First-principles data

* quartz (SiO₂) in P3₂21, biaxially strained by +1.2% in the (0001) plane: DFT-r2SCAN (remark: doubtful) hole mass (harmonic mean over directions) 3.258 m_e
* Ni₂PtFe in Pmmm, biaxially strained by +2.4% in the (001) plane: EAM (force field) volume 11.9 Å³/atom
* WSiC₂ in I4̄2d, biaxially strained by +2% in the (001) plane: DFT-r2SCAN density of states within about 0.2 eV of the Fermi level 0.672 states/eV per atom
* arsenolite (As₂O₃) in Fd3̄m: r2SCAN+rVV10 calculated smallest direct gap 4.543 eV; vs measured: band gap 4.0 eV (senarmontite type)
* Nowotny–Juza ZnLiAs: DFT-PBEsol Poisson's ratio (Hill average) 0.207, longitudinal speed of sound in a polycrystal 4.978 km/s, transverse speed of sound in a polycrystal 3.026 km/s, elastic Debye temperature 387.4 K
* L12 Au₃Pd: DFT-PBEsol density 17.47 g/cm³, mean distance to the nearest neighbour 2.861 Å, lattice constant a 4.047 Å, mean distance from the Pd site to its 12 nearest neighbours 2.861 Å
* CrNiO₄ in Cmcm, biaxially strained by -0.8% in the (001) plane: MACE-MPA-0 (machine-learned potential) volume 12.2 Å³/atom; vs measured: unstrained CrNiO4 (Cmcm): volume 11.57 Å³/atom (diffraction)
* SnSi₅Ge₆ in P4̄m2: revPBE formation energy 0.06 eV/atom
* Al₂AsSb in P3m1: PBE+D4 hole mass (harmonic mean over directions) 0.233 m_e, shear modulus (Hill average) 33.67 GPa, Young's modulus (Hill average) 85.29 GPa, elastic constant C11 109.9 GPa, elastic constant C12 40.77 GPa
* blue gold (In₂Au): DFT-PBEsol volume 23.3 Å³/atom; vs measured: volume 22.91 Å³/atom (diffraction)
* CoV2 in Fm-3m: MACE-MPA-0 (machine-learned potential) formation energy 0.34 eV/atom
* BiSb3Se2Te4, sheet, +1% uniaxial strain along a shortest lattice vector: DFT-PBEsol calculated band gap 0.61 eV